Simulation summary

Formula & Symmetry & Case & Theory & Remark & Result & experimental value \\
\hline
Fe₃Ni₃Sb₄ & No. 115 & - & r2SCAN+rVV10 & - & formation energy 0.03 eV per atom & - \\
Co5Ga6 & Immm & - & r²SCAN & - & shear modulus 79 GPa; Young's modulus 201 GPa & - \\
AgInS2 & P63mc & - & r²SCAN & - & density 5.49 g/cm³; energy above competing phases 30 meV/atom; cohesive energy 3.34 eV/atom & AgInS2 (chalcopyrite, I-42d): density 4.97 g/cm³ \\
AuSbF₂ & No. 5 & - & r2SCAN+rVV10 & - & formation energy -1.64 eV per atom & - \\
Ru2P2Se & P21 & - & r2SCAN+rVV10 & the magnetic order is undecided & magnetic moment 0.00 μB per atom & - \\
Ba₂Sb₂Te₅ & No. 19 & no spin & HSEsol & - & formation energy -0.96 eV per atom & - \\
BaY₂TiO₆ & No. 7 & - & r²SCAN & - & formation energy -3.54 eV per atom & - \\
Sc₂Te₃ & No. 70 & - & r²SCAN & - & density 5.17 g/cm³; energy above competing phases -52 meV/atom; cohesive energy 4.42 eV/atom & Sc2Te3 (phase not stated): density 5.29 g/cm³, cohesive energy 4.38 eV per atom (heats of formation) \\
RbInGeCl₆ & No. 143 & no spin & r²SCAN & - & calculated least direct gap 3.55 eV & - \\
PdSi₆ & No. 12 & - & r²SCAN & - & magnetic moment 0.00 μB per atom & - \\
NbVMnH & No. 12 & - & GGA-PBEsol & - & bulk modulus 198 GPa & - \\
Be₂PdBr₄Cl₂ & No. 12 & - & optB86b-vdW & - & volume 25.6 Å³ per atom & - \\
LiBO₂ & No. 33 & - & r²SCAN & - & volume 7.2 Å³ per atom & LiBO2 (P21/c): volume 9.26 Å³/atom (diffraction) \\
CaCu2(BO3)2 & I-42m & - & r2SCAN+U & - & magnetic moment 0.00 μB per atom & - \\
Ba₂V₂Se₅ & No. 2 & - & r²SCAN & - & density 5.09 g/cm³; energy above competing phases 62 meV/atom; cohesive energy 4.45 eV/atom; states at Fermi level 0.16 per eV per atom & - \\
SrTa₃O₄ & No. 12 & - & r²SCAN & - & volume 14.4 Å³ per atom & - \\
W₂Mo₂CH₂ (010) & No. 55 & - & r²SCAN & - & surface energy 2.25 J/m² & - \\
TcNi2B2 & C2/m & - & r²SCAN & - & bulk modulus 279 GPa & - \\
bcc Fe (100) & No. 229 & - & r²SCAN & - & surface energy 2.35 J/m² & Fe (bcc, Im-3m): mean surface energy 2.1 J/m² \\
Ga2Cr2VO8 & C2/m & - & r2SCAN+U & - & volume 11.0 Å³ per atom & - \\
TbZrVO6 & Pc & - & r²SCAN & - & volume 11.8 Å³ per atom & - \\
rhombohedral Sb₂Te₃ & - & - & G0W0@HSE06 with spin-orbit coupling & - & inversion energy by G0W0 (negative if inverted) 0.08 eV; margin of the class by G0W0 0.08 eV & - \\
NaLi₂TlCd₄Co₂S₈ & No. 164 & - & r²SCAN & - & magnetic moment 0.00 μB per atom & - \\
MnInO₃ & No. 185 & - & r²SCAN & - & magnetisation with spins free to turn 0.00 T; net moment per magnetic atom with spins free to turn 0.00 μB & - \\
CaV₅O₇ & No. 4 & - & r2SCAN+U & not an altermagnet & spin polarisation of a current along its best direction 0.00 %; largest altermagnetic splitting 0.00 eV; mean altermagnetic splitting 0.000 eV & - \\
rock salt ScSb & - & - & GGA-PBEsol & - & magnetic moment 0.00 μB per atom & - \\
inverse Heusler Mn₂NiSn (210) & - & - & r²SCAN & - & surface energy 1.16 J/m² & - \\
Co₄RhPt₃ & No. 25 & - & r²SCAN & - & density 14.61 g/cm³; energy above competing phases 7 meV/atom; cohesive energy 5.28 eV/atom; states at Fermi level 0.63 per eV per atom & - \\
Cu₇PdO₆ & No. 12 & - & r2SCAN+U & - & energy above competing phases 25 meV/atom & - \\
BeGeW2Te6 & Cm & - & r2SCAN+rVV10 & - & density 7.81 g/cm³; energy above competing phases 227 meV/atom; cohesive energy 3.92 eV/atom; states at Fermi level 0.40 per eV per atom & - \\
C28H30O2N8Se8S4 & P-1 & - & G0W0@r2SCAN & - & calculated excess of the least direct gap over the band gap by G0W0, before the exciton 0.13 eV & - \\
ordered Mg₀.₂₅Zn₀.₇₅S & No. 166 & - & r²SCAN & - & density 4.37 g/cm³; energy above competing phases 242 meV/atom; cohesive energy 3.16 eV/atom & - \\